Calculations on NbTe₄ in P4/mcc, #124 (biaxially strained by -1.5% in the (100) plane) with GGA-PBEsol yield a calculated energy band gap of 0.00 eV. In experiments on unstrained NbTe4 (P4/mcc), the band gap is 0 eV (metallic, no gap).
With HSE, we obtain for AlB4As5 in Imm2 a calculated energy band gap of 1.21 eV.
Calculations on LaO₈Ta₂Y in P2, #3 (+1.2% shear deformation between [010] and [001]) with mBEEF yield a calculated energy band gap of 4.43 eV.
With HSE, we obtain for BGa₄NP₄ in R3m, #160 a calculated energy band gap of 0.57 eV.
With HSE, we obtain for MgO₆V₂ in P3̄1m, #162 a calculated energy band gap of 2.99 eV.
With DFT-LDA, we obtain for SScSe in P1̄, #2 (remark: doubtful: the k-mesh, or the interpolation on it, may be too coarse) a calculated energy band gap of 0.00 eV.
Calculations on CaFeRhP2 in F222 (F222 order) with r²SCAN-L yield a calculated energy band gap of 0.00 eV.
Calculations on CdCsLiSe₂ in P2/m, #10 with HSE yield a calculated energy band gap of 2.83 eV.
Calculations on UPtAs2 in P4/nmm with HSE yield a calculated energy band gap of 0.00 eV.
With r²SCAN50, we obtain for S₆Sn₂Zr in P3̄1m, #162 (P3̄1m ordering, 33% unlike pairs) a calculated energy band gap of 4.05 eV.
With rVV10, we obtain for C₂₈H₁₆N₂ in C2/c, #15 (+3.6% shear deformation between [010] and [001]) (remark: doubtful: the cell isn't fully relaxed) a calculated energy band gap of 1.44 eV.
With HSE06+D3(BJ), we obtain for ordered SnS₀.₅Se₁.₅ in P1̄, #2 a calculated energy band gap of 1.14 eV.
Calculations on I₆K₂Pt in P4/mnc, #128 with DFT-LDA yield a calculated energy band gap of 0.82 eV. In experiments on I6K2Pt (P4/mnc), the band gap is 1.36 eV (powder).
With r²SCAN+rVV10, we obtain for HfSnTaTe₆ in P3m1, #156 a calculated energy band gap of 0.00 eV.
Calculations on YO2 in P42/mnm with DFT-LDA yield a calculated energy band gap of 0.00 eV.
With SOGGA, we obtain for ordered PbS₀.₂₅Te₀.₇₅ in R3̄m, #166 a calculated energy band gap of 0.55 eV.
With HSE, we obtain for Ga₃Lu in I4/mmm, #139 a calculated energy band gap of 0.00 eV. Measurements on Ga3Lu (Pm-3m) find a band gap of 0 eV (a metal, no gap).
With r²SCAN+D3(BJ), we obtain for AuS in P21/c a calculated energy band gap of 0.42 eV.
Calculations on MoPt₂SSe₄Te in Cm, #8 with HLE17 yield a calculated energy band gap of 0.00 eV.
Calculations on Pb2RuTaO6 in P4/mmm (at 10 GPa) with HSEsol yield a calculated energy band gap of 0.00 eV.
With HSE, we obtain for Sc2AuAl in P4/mmm a calculated energy band gap of 0.00 eV.
Calculations on As₄HgMg₄Zn in P3m1, #156 (-4.5% strain applied along the [0001] axis) with HSEsol yield a calculated energy band gap of 0.54 eV.
With OFR2, we obtain for AlN₇Sc₅Y in R3m, #160 a calculated energy band gap of 0.18 eV.
Calculations on W2ReSSe5 in Cm with r²SCAN+rVV10 yield a calculated energy band gap of 0.00 eV.